DFT results

## Ni₉O₁₀ (P1̄, No. 2)
r2SCAN results
maximum on-site magnetic moment: 1.58 Bohr magnetons
volume magnetization μ0M: 0.00 T
lowest energy among non-FM spin configurations, referenced to FM: -120 meV per magnetic atom

## Ag₅Sn₂ (C2/c, No. 15)
r2SCAN results
formation energy per atom: 0.06 eV/atom

## NaAg₂ (Fd3̄m, No. 227)
r2SCAN results
modulus of elasticity in shear: 23 GPa
Young's modulus: 60 GPa

## Ca₂HfO₄ (Pbam, No. 55)
r2SCAN results
density: 5.85 g/cm³
formation energy ΔEcp relative to the most competing phases: 3 meV atom⁻¹
cohesive energy Ec: 6.67 eV/atom

## spinel Y₂MgTe₄, (111) slab
the study of adsorption in HSE06+D4 (starting from r2SCAN's structures) results
remark: at this coverage
energy change on hydrogen adsorption using the HSE06 hybrid functional with Grimme's D4 dispersion: 0.53 eV

## RbScO₂ (R3̄m, No. 166)
r2SCAN results
atomic volume: 14.7 Å^3/atom
experiment: RbScO2 (P63/mmc): volume 14.63 Å³/atom (diffraction)

## BiSc₄Se₃ (Pmmm, No. 47)
PBEsol results
formation energy per atom: -1.40 eV/atom

## Co₈Ga (I4/mmm, No. 139), dilute limit of Sb doping
r2SCAN results
enthalpy of solution of Sb: 0.96 eV
E_sol(Sb) at the solubility limit: 1.15 eV
volume change per Sb solute atom: 6.4 Å3

## Ag₂MgSiTe₄ (I4̄2m, No. 121), (101) slab
r2SCAN results
surface energy per unit area: 0.29 J/m^2

## TiTaOs₂ (Fm3̄m, No. 225), (110) slab
r2SCAN+rVV10 results
work function Φ: 4.79 eV

## Ti₃VO₈ (C222, No. 21), (131) slab
r2SCAN+U+rVV10 results
surface energy per unit area: 0.97 J/m^2

## BaSrTi2O6 (P4/mmm)
r2SCANh results
formation energy per atom: -3.45 eV/atom

## U₂Re₃Si₅ (P4/mnc, No. 128)
r2SCAN results
compression modulus: 180 GPa

## Pb₇BeSn₈Te₁₆ (Cm, No. 8)
HSEsol results
atomic volume: 32.2 Å^3/atom

## Sr₄Al₆O₁₃ (I4̄3m, No. 217)
HSE06 results
computed direct band gap: 4.93 eV
computed band gap including spin-orbit coupling: 4.89 eV

## CdP₄ (P2₁/c, No. 14)
r2SCAN+rVV10 results
compression modulus: 68 GPa

## ZrFe₃ (R3̄m, No. 166)
r2SCAN results
atomic volume: 14.3 Å^3/atom

## ZrSnO₄ (Cmmm, No. 65)
DD-r2SCANH with spin-orbit coupling results
computed E_gap: 4.95 eV

## RhSnS (P21/c), (010) surface
r2SCAN+rVV10 results
surface energy per unit area: 1.35 J/m^2

## stannite CuZn₂GaSe₄
r2SCAN+rVV10 results
formation energy per atom: -0.69 eV/atom

## PbTi₂O₆ (Pbcn, No. 60), (311) slab
r2SCAN+rVV10 results
ionization energy: 7.34 eV

## double perovskite Ca₃TeO₆
r2SCAN+rVV10 results
compression modulus: 130 GPa

## Ba₄Mg(CN₂)₄F₂ (I4̄, No. 82)
HSE06 results
magnetic moment: 0.00 μB/atom

## Ta₁₁Al₄ (P2/m, No. 10), (010) slab
r2SCAN results
surface energy per unit area: 2.51 J/m^2